PET-OMAD-S (machine-learned potential) run on GeSi5C2 (space group Pmm2, No. 25), +1% biaxial strain in the (001) plane, other dimensions held finished: energy relative to the unstrained cell = 2.505 meV/atom, mean in-plane stress, positive in tension = 2.673 GPa
PET-OMat-S (machine-learned potential) run on orthorhombic PtSi (space group Pnma), +2% biaxial strain in the (100) plane finished: volume = 16 Å³ per atom; vs lab value: unstrained PtSi (Pnma): volume 14.95 Å³/atom (diffraction)
GGA-PBE run on Nb2Ni3Si (niobium nickel silicide) (space group P63/mmc, No. 194) finished: largest spin moment on one atom = 0.050 μB
PET-OMat-S (machine-learned potential) run on CdZn2Te3 (cadmium zinc telluride) (space group C222, No. 21) finished: lowest optical phonon at the zone centre (negative if imaginary) = 30.94 cm⁻¹
PET-MAD-S 1.6+D3(BJ) (machine-learned potential) run on InGaSb2 (indium gallium antimonide) (space group P1, No. 1), Cm order with 58% unlike pairs finished: energy relative to the P3m1 order = -3.598 meV/atom
MS2 run on MgCuMn4O8 (space group F-43m) finished: largest spin moment on one atom = 1.996 μB
GGA-PBE run on Ga2AlN3 (gallium aluminum nitride) (space group Cm, No. 8), +0.75% biaxial strain in the (001) plane finished: volume = 11 Å³ per atom
GGA-PBEsol run on MgZnSi2N4 (space group P21, No. 4), +1.6% uniaxial strain along [100], other dimensions held finished: mean distance to the nearest neighbour = 1.828 Å, shortest distance from Mg to its first shell of neighbours = 2.065 Å, longest distance from Mg to its first shell of neighbours = 2.123 Å
GLLB-SC run on Si3Ge5 (space group P-43m, No. 215), +1% biaxial strain in the (001) plane, other dimensions held finished: theoretical smallest direct gap = 0.663 eV
HSE06@PBE run on H4MgCdO4 (space group C2/m, No. 12) finished: theoretical band gap = 4.1 eV
SevenNet-0 (machine-learned potential) run on SnGe3O8 (space group C2/m, No. 12), +0.5% biaxial strain in the (001) plane finished: volume = 10 Å³ per atom
GW (G0W0@PBE) run on HfZrS4 (hafnium zirconium sulfide) (space group P-3m1, No. 164), -2.4% uniaxial strain along [1-100] finished: theoretical band gap = 1.4 eV
HSE06@PBE run on Ge2Bi2SeTe4 (space group Cm, No. 8), +2% biaxial strain in the (001) plane (remark: doubtful: the k-points may have missed a band edge, or a crossing of bands) finished: theoretical band gap = 0.5 eV
vdW-DF2 run on rock-salt InN (space group Fm-3m), on the lattice of ScN finished: Poisson's ratio (Hill average) = 0.281, longitudinal speed of sound in a polycrystal = 6.964 km/s, transverse speed of sound in a polycrystal = 3.845 km/s, elastic Debye temperature = 555.9 K; vs lab value: unstrained InN (P63mc): Debye temperature 660 K (298 K)
GGA-PBEsol run on alpha-quartz SiO2, +2.4% uniaxial strain along [0001] finished: mean transverse strain = -0.068 %
GGA-PBE run on Mo3InTe3 (molybdenum indium telluride) (space group P63/m, No. 176), +1% biaxial strain in the (11-20) plane finished: theoretical band gap = 0.0 eV; vs lab value: unstrained Mo3InTe3 (P63/m): band gap 0 eV (a metal, no gap)
rSCAN run on In2AlP3 (indium aluminum phosphide) (space group P3m1, No. 156) (remark: doubtful: it includes the strain energy of another functional's geometry) finished: formation energy = -0.5 eV per atom
PBE+D3 run on Cs2LiLaBr6 (space group Fm-3m), on the lattice of Cs2LiLaI6 finished: theoretical band gap = 3.6 eV
SevenNet-0 (machine-learned potential) run on InGaPSb (space group Pmm2, No. 25), -2.4% biaxial strain in the (100) plane finished: volume = 27 Å³ per atom
WC run on alpha-LiAlO2 (space group R-3m, No. 166) finished: theoretical smallest direct gap = 6.502 eV
HSE run on HfVS4 (hafnium vanadium sulfide), sheet finished: largest spin moment on one atom = 1.421 μB
CHGNet 0.3.0+D3(BJ) (machine-learned potential) run on In5Sc3N8 (indium scandium nitride) (space group Cmm2, No. 35), -1.5% biaxial strain in the (010) plane finished: energy relative to the unstrained cell = 2.448 meV/atom, mean in-plane stress, positive in tension = -1.588 GPa
TASK run on MnZnOS (space group P3m1), -1.5% uniaxial strain along [0001] finished: largest spin moment on one atom = 4.529 μB
DFT-LDA run on HfSSe (space group P3m1, No. 156), P3m1 order with 25% unlike pairs (remark: doubtful: it includes the strain energy of another functional's geometry) finished: formation energy = -1.5 eV per atom
r²SCAN run on Co-Ni-Cu compound Co3Ni4Cu3 (space group P3m1, No. 156) (remark: doubtful) finished: magnetic moment = 0.8 μB per atom
PBE+D3(BJ) run on Sb2S3 (space group C2/m, No. 12), +3% biaxial strain in the (001) plane, other dimensions held (remark: doubtful) finished: mean electronic relative permittivity = 12.07, long-wavelength refractive index (mean over directions) = 3.475; vs lab value: unstrained Sb2S3 (Pnma): electronic permittivity 9.5 (along c, 320 K, infrared reflectance); unstrained Sb2S3 (amorphous): refractive index 3.148 (at 633 nm, ellipsometry)
GGA-PBEsol run on Sr4As2O (space group I4/mmm, No. 139), +3% uniaxial strain along [110], other dimensions held finished: lowest optical phonon at the zone centre (negative if imaginary) = 42.69 cm⁻¹
BLYP run on InSb (indium antimonide) (space group P63mc, No. 186), on the lattice of GaSb finished: lowest optical phonon at the zone centre (negative if imaginary) = 10.53 cm⁻¹
PBE+D3(BJ) run on ZrTe2 (zirconium telluride) (space group P-3m1, No. 164), at 2 GPa finished: resistivity times mean free path, ρλ (in the basal plane) = 18.98 10⁻¹⁶ Ω m², resistivity times mean free path, ρλ (along c) = 54.43 10⁻¹⁶ Ω m²
PBE+D3(BJ) run on In3GaSe2S2 (space group R3m, No. 160), +1% biaxial strain in the (0001) plane finished: theoretical smallest direct gap = 0.460 eV
GGA-PBE run on Zr6FeTe2 (zirconium iron telluride) (space group P-62m, No. 189) finished: lattice constant a = 7.834 Å, lattice constant c = 3.599 Å, density = 7.451 g/cm³, mean distance to the nearest neighbour = 2.816 Å, shortest distance from Fe to its first shell of neighbours = 2.598 Å, longest distance from Fe to its first shell of neighbours = 2.598 Å; vs lab value: a = 7.752, c = 3.626 Å (single crystal, single-crystal diffraction)
MACE-MPA-0 (machine-learned potential) run on WC-type MoP finished: formation energy = -0.7 eV per atom